{"formula": "InSe", "sg": "R3m", "case": "biaxial ε∥ = +1.5%, (0001) plane", "xc": "PBE+D3", "remark": "doubtful: the gap is so narrow that the bands may be crossed or inverted", "theoretical smallest direct gap [eV]": 0.083, "measured": "unstrained InSe (rhombohedral, R3m): smallest direct gap 1.35 eV"}
{"formula": "Ga2AlN3", "sg": "Cm", "xc": "r²SCAN", "theoretical smallest direct gap [eV]": 3.053, "measured": "Ga2AlN3 (alloy, P63mc): band gap 4.09 eV (film, photoluminescence peak)"}
{"formula": "CsBMo2O8", "sg": "P-3m1", "xc": "HSE06@PBE", "theoretical smallest direct gap [eV]": 5.201}
{"formula": "ScIn3O6", "sg": "P-3m1", "xc": "HSEsol", "theoretical smallest direct gap [eV]": 2.749}
{"formula": "w-AlN", "case": "biaxial ε∥ = -1.5%, (11-20) plane", "xc": "GW (G0W0@PBE)", "theoretical smallest direct gap [eV]": 5.769, "measured": "unstrained AlN (wurtzite, P63mc): band gap 6.23 eV"}
{"formula": "CdMgTe2", "sg": "P3m1", "xc": "PW91", "theoretical smallest direct gap [eV]": 1.263}
{"formula": "BiNaS2", "sg": "R-3m", "xc": "r2SCAN+D3(BJ)", "theoretical smallest direct gap [eV]": 1.948, "measured": "BiNaS2 (alloy, Fm-3m): band gap 1.4 eV (nanostructure, optical absorption)"}
{"formula": "Cs2PdI2F4", "sg": "C2/m", "case": "+2.4% biaxial strain in the (010) plane", "xc": "GLLB-SC", "theoretical smallest direct gap [eV]": 1.875}
{"formula": "AlGa2BN4", "sg": "Cm", "case": "pressurized to 6 GPa", "xc": "rVV10", "theoretical smallest direct gap [eV]": 1.768}
{"formula": "Cd2STe", "sg": "P3m1", "case": "+3% biaxial strain in the (0001) plane", "xc": "GGA-PBEsol", "remark": "doubtful: the gap is so narrow that the bands may be crossed or inverted", "theoretical smallest direct gap [eV]": 0.129}
{"formula": "AlGaIn4P6", "sg": "Cm", "case": "under uniaxial strain of +1.5% in the [100] direction", "xc": "HSE", "theoretical smallest direct gap [eV]": 1.862}
{"formula": "ordered Sc0.5In0.5N", "sg": "C2/m", "case": "shear strain of +2.25% between the [001] and [010] directions", "xc": "HSEsol", "theoretical smallest direct gap [eV]": 2.527}